r2SCAN meta-GGA run on CrIr3Ru2 (space group Amm2) finished: theoretical density = 16.96 g/cm3, mean NN distance = 2.631 Å, a = 4.278 Å, cell parameter along the b axis = 2.705 Å, lattice constant c = 14.05 Å, mean Ru–neighbor distance (12 nearest neighbors) = 2.679 Å
DFT (PBEsol) run on Y2ScGaN4 (space group C2/m), (010) surface, 6.5 Å film finished: electron affinity (EA) = 2.08 eV
DFT (PBEsol) run on YNi₄Sb₂ (space group P4₂/mnm, no. 136), (100) surface plane, 7.4 Å film finished: DOS near E_F (about ±0.2 eV) = 1.259 states/eV per atom
rev-vdW-DF2 run on HfW2O8 (space group P-3m1), sheet, 3 layers finished: VBM depth below vacuum = 9.16 eV
MACE-MPA-0 (machine-learned potential) run on braggite PdPt₃S₄, iodine substituting for sulfur, 1 in 16 finished: ΔE_sub = 1.63 eV
DFT (PBEsol) run on Y2RuNi (space group P4/mmm), (110) surface, 4.7 Å film finished: electron work function = 3.34 eV
r2SCAN+D3(BJ) run on PdNb₂Te₆ (space group C2/m, no. 12), two-dimensional crystal, 2 layers finished: cleavage energy E_cl = 0.46 J/m^2
MACE-MPA-0 (machine-learned potential) run on Mo2N3 (space group Cm), (010) surface, 17.1 Å film finished: surface energy = 1.59 J/m^2
HSE06 hybrid DFT run on MoNi₅ (space group P6̄2m, no. 189), (101̄0) surface plane, 15.1 Å film finished: electron work function = 4.74 eV
r2SCAN meta-GGA run on ScAu₂Zn (space group Fm3̄m, no. 225), (110) surface plane, 4.6 Å film finished: mean NN distance = 2.737 Å, slab thickness between the outermost nuclei = 2.592 Å, minimum interatomic distance = 2.719 Å
DFT (PBEsol) run on TiV₂NiSi₂ (space group R3̄m, no. 166), (112̄0) surface plane, 5.5 Å film finished: magnetic moment per atom = 0.48 μB per atom
HSE06 hybrid DFT run on MgSc₂Se (space group R3̄m, no. 166), (112̄0) surface plane, 7.2 Å film finished: electron work function = 3.12 eV
PET-OMat-S (machine-learned potential) run on CoPtNi3Al3 (space group Pm), neutral Al vacancy (site 2 of 3), 24-atom cell, from the pure elements finished: ΔE_f = 2.85 eV
mBEEF run on VB₂, film with its surfaces parallel to the (101̄1) planes, about 8 Å thick, with Hf for the outermost V finished: calculated electronic band gap = 0.00 eV
SOGGA run on Ag2Au2Sn (space group Cm) finished: average volume per atom = 17.6 Å^3/atom
HSE12s+SOC run on V₂MoPd (space group P4/mmm, no. 123), (110) surface plane, 8.7 Å film finished: electron work function = 4.38 eV
DFT (PBEsol) run on ScAlO₃ perovskite (space group Pnma, no. 62), germanium substituting for aluminum, 12.5% Ge finished: total magnetic moment per cell = 1 Bohr magnetons, largest local spin magnetic moment μ_spin = 0.255 Bohr magnetons
vdW-DF-C09 run on La₂Fe₂GeSi (space group P4mm, no. 99), neutral iron self-interstitial, 24-atom cell, from the pure elements (remark: doubtful: it includes the strain energy of another functional's geometry) finished: ΔE_f = 1.71 eV
DFT-LDA run on Ti₂CGe (space group R3̄m, no. 166), neutral germanium-on-titanium antisite defect, 28-atom cell, from the pure elements (remark: doubtful: it includes the strain energy of another functional's geometry) finished: ΔE_f = 3.73 eV
PET-OMat-S+D3(BJ) (machine-learned potential) run on CsNaPtAs₂ (space group Cmcm, no. 63) (remark: doubtful: it relaxed to a cell whose proportions differ from the given one's by over 8%) finished: formation energy per atom = -0.42 eV atom⁻¹
SCAN+rVV10 run on In₄GaAlSb₆ (space group Pmm2, no. 25), phosphorus substituting for antimony (site 1 of 6), 1 in 12 (remark: doubtful: it includes the strain energy of another functional's geometry) finished: ΔE_sub = 0.46 eV
GAM run on Au2Ag3Zn6 (space group C2/m), (100) surface, 12.5 Å film finished: calculated electronic band gap = 0.00 eV
DFT (PBEsol) run on K₂PbHfSe₄ (space group P2/m, no. 10), neutral potassium vacancy (site 1 of 2), 32-atom cell finished: calculated largest eigenvalue gap in the neighborhood of the Fermi level = 0.578 eV, calculated energy gap between occupied and unoccupied states = 0.000 eV
DFT (PBEsol) run on SnSi₈C (space group R3m, no. 160), (112̄0) surface plane, 3.8 Å film finished: surface energy = 0.73 J/m^2
MS-PBEl run on ordered InP₀.₃₇₅As₀.₆₂₅ (space group R3m, no. 160), neutral indium vacancy (site 5 of 8), 48-atom cell (remark: doubtful: the moment doesn't fit the electron count, so bands are partly filled on this k-mesh) finished: total magnetic moment per cell = 1.984 Bohr magnetons, largest local spin magnetic moment μ_spin = 0.272 Bohr magnetons
mBEEF run on Hf₂TlC MAX phase, boron substituting for carbon, 1 in 8 (remark: doubtful: it includes the strain energy of another functional's geometry) finished: ΔE_sub = 1.11 eV
HSE06 hybrid DFT run on InAl₄P₄As (space group Imm2, no. 44), neutral aluminum vacancy (site 2 of 4), 30-atom cell (remark: doubtful: the moment doesn't fit the electron count, so bands are partly filled on this k-mesh) finished: calculated largest eigenvalue gap in the neighborhood of the Fermi level = 0.884 eV, calculated energy gap between occupied and unoccupied states = 0.000 eV, total magnetic moment per cell = 2.5 Bohr magnetons, largest local spin magnetic moment μ_spin = 0.314 Bohr magnetons
DFT-LDA run on Ta₄Al₂CN (space group P3̄m1, no. 164), (112̄0) surface plane, 7.5 Å film finished: calculated electronic band gap = 0.00 eV
r2SCAN meta-GGA run on rock-salt InSe (space group Fm3̄m, no. 225), (001) surface plane, 11.6 Å film (remark: doubtful) finished: electron work function = 4.27 eV [experimental value: InSe (R3m): work function = 4.5 eV ((001) face, XPS secondary-electron cutoff)]
r2SCAN+rVV10 run on Pt₃Cu₂Al₁₀ (space group I4/mmm, no. 139) finished: DOS near E_F (about ±0.4 eV) = 0.344 states/eV per atom
DFT-LDA run on MgSn₂Sb₂ (space group Cmc2₁, no. 36), (010) surface plane, 8.6 Å film finished: VBM depth below vacuum = 4.56 eV
WC run on stannite Cu2CdSnSe4 (space group I-42m), Pb substituting for Cu, 1 in 8 (remark: doubtful: it includes the strain energy of another functional's geometry) finished: ΔE_sub = 0.95 eV